Calculated properties

When H6MnO3F3 (space group R3m) is calculated with PET-OMat-S (machine-learned potential), the volume is 10.6 Å³/atom. In the lab, H6MnO3F3 (P21/c) shows a volume of 9.83 Å³/atom (293 K, diffraction).
When InGa2TeSe2 (space group P3m1) (pressure: 0.5 GPa) is calculated with rev-vdW-DF2, the volume is 27.9 Å³/atom.